First-principles data

We ran HSE on Rb2PbSe2O8 [R-3m] and found that its calculated minimum vertical band gap is 5.683 eV.
As measured, WS2 (R3m) has a volume of 17.74 Å³/atom (diffraction). We ran optB86b-vdW on WS2 [R-3m] and found that its volume is 18 Å³/atom.